Compound & Space group & Case & Method & Remark & Result & measured \\
\hline
ordered Sn0.5Ge0.25Si0.25O2 & Imm2, No. 44 & neutral interstitial F atom, 36-atom cell & r2SCAN+D3(BJ)-ATM & - & total spin moment m_s of the cell 1 μ_B; largest atomic spin magnetic moment 0.552 μ_B & - \\
Y5Sb3 & P63/mcm & - & r2SCAN meta-GGA & - & a-axis length 8.979 Å; lattice parameter c 6.338 Å & a = 8.889, c = 6.326 Å (powder X-ray diffraction) \\
InTl4Br5 & I4/m, No. 87 & (1 0 0) surface plane, 20.7 Å film & DFT-LDA & doubtful: it includes the strain energy of another functional's geometry & surface energy σ 0.16 J/m2 & - \\
MoCoGa & F-43m & (110) surface, 5.9 Å film & mBEEF & doubtful: it includes the strain energy of another functional's geometry & surface energy σ 2.63 J/m2 & - \\
Ag3SnSe3 & R-3 & neutral Ag-on-Sn antisite, 28-atom cell, from the pure elements & r2SCAN+rVV10 & doubtful: it includes the strain energy of another functional's geometry & E_f 0.82 eV & - \\
Co5Cr & Cm, No. 8 & (0 1 0) surface plane, 6.2 Å film & optB88-vdW & doubtful: the cells may be in different spin or electronic states, so their differences needn't come from the stated change & spin polarization near the Fermi level -30.71 %; largest atomic spin magnetic moment 1.718 μ_B & - \\
L12-ordered Pt3Co & - & Ni dopant on a Pt site, 1 in 24 & HSE06 hybrid DFT & - & DOS within ~0.4 eV of E_F 0.511 states/eV per atom; spin polarization near the Fermi level -7.65 %; largest atomic spin magnetic moment 2.485 μ_B & - \\
Ni5PtFe6 & Cmmm, No. 65 & neutral Fe vacancy (next to 4 Fe, 6 Ni and 2 Pt), 36-atom cell, from the pure elements & MACE-MPA-0 (machine-learned potential) & - & E_f 1.45 eV & - \\